Simulation summary

At the PBEsol level, rock-salt InN shows a ν_VRH of 0.255, an isotropic aggregate V_P of 6.123 km s⁻¹, a shear sound speed (polycrystalline) of 3.510 km s⁻¹ and a Debye temperature from elastic wave velocities of 499.4 K. As measured, InN (wurtzite, P63mc) has a Debye temperature of 660 K (calorimetric, calorimetry).
According to CHGNet 0.3.0+D3(BJ) (machine-learned potential), tetragonal KLaSn₂O₆ in No. 123 (+1% [001] uniaxial strain) has an average volume per atom of 13.7 Å³ per atom.
At the SevenNet-l3i5 (machine-learned potential) level, tetragonal MnCoNi₆ in No. 123 (-1% [001] uniaxial strain) shows an average volume per atom of 11.0 Å³ per atom.
At the PBEsol level, YInGaN3 in C2/m (at 6 GPa) shows a cell parameter a of 14.02 Å, a lattice constant b of 3.279 Å, a c of 6.416 Å, a theoretical density of 7.326 g/cm³, an average nearest-neighbour interatomic distance of 2.168 Å and a shortest N–neighbor distance in the first coordination shell of 2.120 Å.
At the LDA level, GeF2 in Pnma (+1.5% biaxial strain in the (001) plane) (remark: doubtful) shows a hole effective mass (harmonic mean over directions) of 5.715 m_e.
At the PBE level, hexagonal Cs₂S in No. 194 shows a formation energy of -0.93 eV per atom. Experimentally, Cs2S (Pnma) has a formation enthalpy of -87 kcal/mol (298 K).
According to r2SCAN, Rb3CoNi2F9 in P63/mmc has a theoretical E_CBM − E_VBM over the mesh k-points only (may exceed the true E_g, taken as 0 if below 0.1 eV) of 1.94 eV.
At the PET-OMat-S (machine-learned potential) level, γ-TiAl in No. 123 shows a formation energy of -0.41 eV per atom. Measurements on TiAl (P4/mmm) find a formation enthalpy of -72.7 kJ/mol.
At the r2SCAN level, AlBP2 in P3m1 (-1% biaxial strain in the (0001) plane) shows an average volume per atom of 15.7 Å³ per atom.
According to PET-OMat-S (machine-learned potential), triclinic CoAu₄ in No. 2 has an average volume per atom of 16.8 Å³ per atom.
According to Tersoff (force field), hexagonal Ge₃Si in No. 186 (-1.6% (0001) biaxial strain) has a lowest ω_opt(Γ) (< 0 if imaginary) of 75.73 1/cm.
At the LDA level, rhombohedral IrNi₃Sn₄ in No. 160 shows an average volume per atom of 16.4 Å³ per atom.